Simulation summary

| Formula | Space group | System | observed | Method | Remark | Result |
|---|---|---|---|---|---|---|
| hexagonal SnAl5Sr2Ba3 | P-6m2, No. 187 | neutral tin-on-aluminum antisite (4-fold site), 33-atom simulation cell, with respect to the elemental phases | - | DFT-r2SCAN | - | defect formation enthalpy ΔH_f -0.42 eV |
| rhombohedral Bi2SnHg(11-20) surface | R-3m, No. 166 | 4.4 Å thick film | - | DFT-PBEsol | - | surface formation energy 0.34 J/m2 |
| MnCo4Ni2 | Cm | - | - | PBEsol+DMFT | - | max. long-lived d moment (PM state) 0.862 Bohr magnetons; largest instantaneous d-shell moment m_inst 2.227 Bohr magnetons; quasiparticle mass enhancement 2.051 |
| tetragonal IrMgGe(001) surface | P4/nmm, No. 129 | 12.3 Å thick film | - | DFT-PBEsol | - | near-Fermi-level density of states (DOS, window half-width ≈ 0.2 eV) 0.434 states/eV per atom |
| cubic InPdZr6 | Pm-3, No. 200 | neutral zirconium-on-indium antisite, 32 atoms/cell | - | r²SCAN+SOC | - | near-Fermi-level density of states (DOS, window half-width ≈ 0.4 eV) 1.109 states/eV per atom |
| orthorhombic IrMg2Ca(010) surface | Cmcm, No. 63 | 10.2 Å thick film | - | DFT-r2SCAN | - | surface formation energy 0.68 J/m2 |
| full-Heusler BiAuSr2(110) surface | - | 11.1 Å thick film | - | HSE12s | - | VBM depth below vacuum 3.24 eV |
| Sr2MgIn7 | P-4m2 | neutral Sr-on-Mg antisite, 40-atom cell, from the pure elements | - | DFT-HSE06 | doubtful: it includes the strain energy of another functional's geometry | defect formation enthalpy ΔH_f 0.63 eV |
| rhombohedral CoFeLa2O6 | R-3, No. 148 | - | - | DFT-PBEsol | - | maximum spin magnetic moment on a single atom 3.533 Bohr magnetons |
| Mg6AuGa | I4/mmm | (100) surface, 7.4 Å film | - | PET-MAD-S 1.6 (machine-learned potential) | - | surface formation energy 0.70 J/m2 |
| NbCuAl | I4mm | - | - | DFT-PBEsol | - | near-Fermi-level density of states (DOS, window half-width ≈ 0.2 eV) 0.438 states/eV per atom; ⟨v_F⟩ 4.680 10⁵ m/s; G_VRH 77.72 GPa; isotropic Young's modulus in the Voigt–Reuss–Hill (VRH) scheme 200.8 GPa; C11 248.1 GPa; C12 117.7 GPa |
| triclinic CdZnCu4Si2S4Se4 | P1, No. 1 | - | - | DFT-r2SCAN | - | electron effective mass m* 0.18 mₑ |
| Pd2AuBi4 | R-3m | - | - | DFT-PBEsol | - | near-Fermi-level density of states (DOS, window half-width ≈ 0.2 eV) 0.417 states/eV per atom |
| monoclinic Zn4Cd4S7Te | Pm, No. 6 | neutral zinc vacancy defect (site 2 of 4), 32-atom simulation cell, with respect to the elemental phases | - | BEEF-vdW | doubtful: it includes the strain energy of another functional's geometry | defect formation enthalpy ΔH_f 2.63 eV |
| Zr4AlN2 | Cmcm | O substituting for N, 1 in 8 | - | DFT-r2SCAN | - | lattice parameter a 3.380 angstrom; cell parameter along the b axis 11.25 angstrom; length of lattice vector c 11.65 angstrom; average distance from the dopant site to its 6 nearest neighbors 2.338 angstrom; change in average atomic volume -0.086 % |
| monoclinic Ga4In2Te3Se3 | Cm, No. 8 | two-dimensional structure, 1-layer-thick film | - | r²SCAN+D3(BJ) | doubtful | VBM depth below vacuum 5.61 eV |
| CsPO2H2 | Pnma | (100) surface, 12.7 Å film | - | DFT-r2SCAN | - | VBM depth below vacuum 5.92 eV |
| elpasolite-type FeLiK2F6 | Fm-3m, No. 225 | - | - | DFT-HSE06 | - | lattice parameter a 8.060 angstrom |
| Ca2LaN2 | R-3m | - | - | PET-OMAD-S (machine-learned potential) | - | C11 89.97 GPa; C12 33.04 GPa; C13 0.55 GPa; C33 0.44 GPa; C44 0.14 GPa |
| triclinic Nb2Cu3O8 | P-1, No. 2 | substitutional chlorine impurity at the oxygen site (site 3 of 4), doped with 6.25% chlorine | Nb2Cu3O8 (P-1): band gap 2.5 eV (film, 145 nm, 295 K, UV-vis absorption edge) | r²SCAN+rVV10 | not the ground state | calculated largest energy gap near the Fermi level 0.949 eV; calculated HOMO-LUMO energy gap ΔE_HL 0.000 eV |
| 1T-TiSSe | P3m1 | sheet, 2 layers | - | DFT (LDA) | doubtful: the k-mesh, or the interpolation on it, may be too coarse | near-Fermi-level density of states (DOS, window half-width ≈ 0.2 eV) 0.278 states/eV per atom |
| tetragonal TaZr4C4(100) surface | I4/m, No. 87 | 3.6 Å thick film | - | HISS | - | near-Fermi-level density of states (DOS, window half-width ≈ 0.2 eV) 0.496 states/eV per atom |
| Ti4CO5 | C2/m | - | - | DFT-r2SCAN | - | lattice parameter a 12.64 angstrom; cell parameter along the b axis 2.986 angstrom; length of lattice vector c 5.958 angstrom; ρ_calc 4.338 g/cm3; average nearest-neighbour interatomic distance 1.976 angstrom; β (conventional cell) 105.2 ° |
| tetragonal Sc4SiTe3 | I4/mmm, No. 139 | substitutional nickel impurity at the silicon site, 1-in-4 replacement | - | DFT (LDA) | - | near-Fermi-level density of states (DOS, window half-width ≈ 0.4 eV) 0.476 states/eV per atom |
| monoclinic HgNaSe(010) surface | C2/m, No. 12 | 5.4 Å thick film | - | DFT-r2SCAN | - | calculated electronic band gap 2.25 eV |
| orthorhombic GaIn5P3As3 | Pmm2, No. 25 | substitutional nitrogen impurity at the phosphorus site (site 3 of 3), 1-in-6 replacement | - | DFT-PBEsol | - | substitution energy 1.16 eV |
| Nb2Sn3Pb | Fdd2 | - | - | DFT-r2SCAN | - | mean bond length at the Pb site for 15-fold coordination 3.402 angstrom |
| Ga6FeY2 | - | (111)-oriented slab, about 15 Å thick, orientation given in the ordered crystal's axes, with aluminum in place of the outermost gallium | - | DFT-HSE06 | - | calculated electronic band gap 0.00 eV |
| monoclinic scandium orthoaluminate (ScAlO3) | P21/m, No. 11 | - | - | r²SCAN+rVV10 | - | heat of formation -3.60 eV per atom |
| tetragonal copper zinc tin sulphide (Cu2ZnSnS4) | P-42c, No. 112 | substitutional indium impurity at the tin site, 1-in-4 replacement | - | DFT (LDA) | doubtful: it includes the strain energy of another functional's geometry | substitution energy -0.28 eV |
| orthorhombic Sn3In5Au4 | Fmm2, No. 42 | - | - | DFT (LDA) | - | near-Fermi-level density of states (DOS, window half-width ≈ 0.4 eV) 0.362 states/eV per atom |
| hexagonal SnRuMg2 | P63/mmc, No. 194 | - | - | DFT-HSE06 | doubtful: it includes the strain energy of another functional's geometry | heat of formation -0.22 eV per atom |